[r²SCAN] calcium bromide (space group Pnma, #62): high-frequency dielectric constant ε∞ (r2SCAN) = 3.68
[PBEsol] K3RhSn (space group P4/nmm, #129): V/N = 44.1 A^3/atom
[GW (G0W0 from r2SCAN)] γ-Ge3N4 (space group Fd-3m): calculated VBM–CBM gap = 3.60 eV
[PBEsol] ThRhIn (space group P-62m, #189): magnetic moment = 0.00 μB/atom
[PBEsol] Li2Cd2Sn (space group P4/mbm, #127), wavelength: 300, thickness: 10: b* component in CIE L*a*b* color space = 1, CIELAB chroma = 2, fraction of incident solar radiation absorbed by a flat surface = 20 %, luminous transmittance in daylight (10 nm film) = 19 %, energy width of the hyperbolic regime = 0.00 eV, reflectance difference between polarizations at 300 nm = 15 points
[r2SCAN+U] NiCo2TeO6 (space group R3, #146): V/N = 10.7 A^3/atom
[HSE06] Na4BiInO6 (space group C2, #5): calculated Eg (direct) = 3.19 eV, density = 5.59 g/cc, decomposition energy ΔEd (compound minus competing phases) = -21 meV/atom
[r2SCAN+rVV10, averaged at 300 K] Li2BaCaBi2 (space group P-3m1, #164): mean hole effective mass mh* = 0.19 m_e
[PBEsol] LiTi2O4 (space group Imm2, #44): V/N = 9.8 A^3/atom [experiment: LiTi2O4 (Fd-3m): volume = 10.55 Å³/atom (diffraction)]
[r²SCAN] InPoBr (space group Pmmn): calculated VBM–CBM gap = 0.00 eV
[PBEsol] Sr2TcRh4B4 (space group Fmmm, #69): E_f = -0.42 eV atom⁻¹
[r²SCAN] Pb2Nd2O7 (space group Fd-3m) (remark: 4f moments left out): magnetic moment = 0.00 μB/atom
[rev-vdW-DF2] InGa2Se3 (space group C2/m): E_f = -0.53 eV atom⁻¹
[r2SCAN+U+rVV10] SrNiO2 (space group Cmcm, #63): calculated Eg (direct) = 1.64 eV
[r2SCAN, of the electrons alone, at long wavelengths] LuAlF6 (space group P21/m, #11): real part of the refractive index = 1.515, Δn = 0.026
[r²SCAN] ThPtSi (space group I41md, #109): density = 11.80 g/cc, decomposition energy ΔEd (compound minus competing phases) = -59 meV/atom, cohesion energy = 6.68 eV atom⁻¹, D(EF) = 0.70 per eV per atom